DFT results

PBE run on Hf3ZrO8 (P-42m), neutral Hf vacancy (site 1 of 2), 24-atom cell, from the pure elements (remark: doubtful: it includes the strain energy of another functional's geometry) finished: defect formation energy = 16.39 eV
PBEsol run on gadolinium yttrium nitride GdYN₂ (#123), (110) slab, 9.8-Å-thick slab finished: magnetic moment = 1.75 μ_B/atom
LDA (VWN) run on intermetallic LiZn, (111) surface slab, ca. 11 Å thick finished: density of states within about 0.2 eV of the Fermi energy = 0.376 states/eV per atom
PBEsol run on BaFI, sheet (remark: doubtful) finished: average distance from Ba to its 4 nearest neighbors = 2.637 Å
PBEsol run on InAl₂BSb₄ (#160), Si_B defect, 1/4 substitution finished: density of states within about 0.4 eV of the Fermi energy = 0.116 states/eV per atom
LDA run on ZrSSe (P3m1), sheet, 1 layer (remark: doubtful) finished: ionization energy = 5.95 eV
LDA run on intermetallic CoFe (#65) finished: magnetic moment = 2.20 μ_B/atom [experimental value: CoFe (phase not stated): saturation moment per atom 2.4 μB (293 K)]
r2SCAN run on Na₃Cl₂Br (#139), neutral V_Na defect (next to 4 Br and 2 Cl), 30-atom cell, chemical potentials of the pure elements finished: defect formation energy = 5.01 eV
LDA run on chromium titanium nitride CrTiN₂ (#123), (110) slab, 8.3-Å-thick slab finished: theoretical energy band gap = 0.00 eV
LDA run on Hg₃Zn₂CdS₃Se₃(10-10) slab (#157), 12.4-Å-thick slab finished: ionization energy = 5.71 eV
PBE+D3(BJ) run on indium sulfide InS (#194), atomically thin sheet, 1 monolayer finished: CBM effective mass = 0.25 m_e
PBE run on gallium aluminum arsenide Ga₅AlAs₆ (#156) finished: lattice constant a = 4.061 Å, c-axis length = 20.08 Å
PBEsol run on TiNbSi4 (Amm2) finished: lattice constant a = 3.578 Å, cell parameter along the b axis = 3.528 Å, c-axis length = 13.61 Å, ρ_calc = 4.893 g/cm3, mean nearest-neighbor separation = 2.505 Å, shortest interatomic distance d_min = 2.413 Å
r2SCAN run on lutetium ruthenium boride LuRu₃B₂ (#191) finished: density of states within about 0.4 eV of the Fermi energy = 0.633 states/eV per atom
PBE run on Al₄Sb₃As (#215) finished: theoretical energy band gap = 0.75 eV
PBE0@PBE run on magnesium zinc oxide MgZn₂O₃ (#44), (010) slab, 19.4-Å-thick slab finished: CBM depth below vacuum = 4.06 eV
PET-MAD-S 1.6 (machine-learned potential) run on MgZnH3F (Cm) finished: isotropic shear modulus μ (Hill approximation) = 30.07 GPa, VRH-averaged elastic modulus E = 78.14 GPa, maximum phonon frequency at Γ (simulation cell) = 1542 cm^-1, Poisson's ratio from the Hill-averaged bulk and shear moduli = 0.299, longitudinal acoustic velocity (polycrystalline average) = 5.793 km/s, shear sound speed (polycrystalline) = 3.101 km/s
PBEsol run on SiGe(001) slab (#12), H-passivated thin film, t = 6.7 Å finished: ionization energy = 4.97 eV
PBE run on indium gallium oxide InGaO₃ (#148) finished: theoretical Eg (direct) = 1.677 eV [experimental value: InGaO3 (β-Ga2O3 type, C2/m): band gap 3.3 eV (approximate)]
rev-vdW-DF2 run on MoO₃-II (#11), atomically thin sheet, 1 monolayer finished: ionization energy = 8.68 eV [experimental value: MoO3 (Pnma): ionisation energy 9.5 eV]
PBE run on aluminum indium oxide Al₃InO₆ (#146) finished: mean electronic dielectric constant ε∞ = 3.708, directionally averaged long-wavelength refractive index = 1.926, birefringence Δn (ne − no) = -0.026
PBE run on WGeSi(001) slab (#12), 18.1-Å-thick slab finished: density of states within about 0.2 eV of the Fermi energy = 0.355 states/eV per atom
PBE+D3(BJ) run on Ga₄SeS₃ (#156), neutral Se_S defect (site 1 of 3), 32-site supercell finished: theoretical largest energy gap near the Fermi level = 1.333 eV, theoretical energy gap between occupied and unoccupied states = 1.333 eV
PBE0 run on YAlO3 (R32), neutral Al vacancy, 40-atom cell finished: theoretical largest energy gap near the Fermi level = 4.298 eV, theoretical energy gap between occupied and unoccupied states = 1.372 eV, total spin magnetic moment of the cell = 3 Bohr magnetons, largest atomic spin magnetic moment = 0.545 Bohr magnetons
PBEsol run on α-GeTe(11-20) slab, 6.2-Å-thick slab finished: ionization energy = 4.77 eV
PBEsol run on intermetallic Mg₅Zn (#10), Ag_Zn defect, 1/4 substitution finished: lattice constant a = 5.347 Å, cell parameter along the b axis = 3.174 Å, c-axis length = 14.68 Å, average distance from the impurity site to the 12 nearest atoms = 3.012 Å, relative variation of the volume per atom = -0.141 %
MACE-MPA-0 (machine-learned potential) run on intermetallic Fe₃Ag (#221), neutral V_Fe defect, 32-atom simulation cell, Fe-rich chemical potentials finished: defect formation energy = 0.90 eV
PET-OMat-S (machine-learned potential) run on silver thallium selenide AgTlSe₂ (#160), (11-20) slab, 8.7-Å-thick slab finished: surface formation energy = 0.19 J m-2
SCAN run on lithium strontium nitride Li₄SrN₂ (#141) finished: hole effective mass mh* harmonically averaged over directions = 4.481 m_e
SevenNet-0 (machine-learned potential) run on CoNiGeSi(010) slab (#11), 9.7-Å-thick slab finished: surface formation energy = 1.38 J m-2
PBEsol run on intermetallic FePd(10-10) slab (#194), 4.6-Å-thick slab finished: surface formation energy = 1.78 J m-2
PBE+D3(BJ) run on beta-GaS (#194) finished: cell volume per atom = 21.5 A^3/atom [experimental value: volume 21.57 Å³/atom (diffraction)]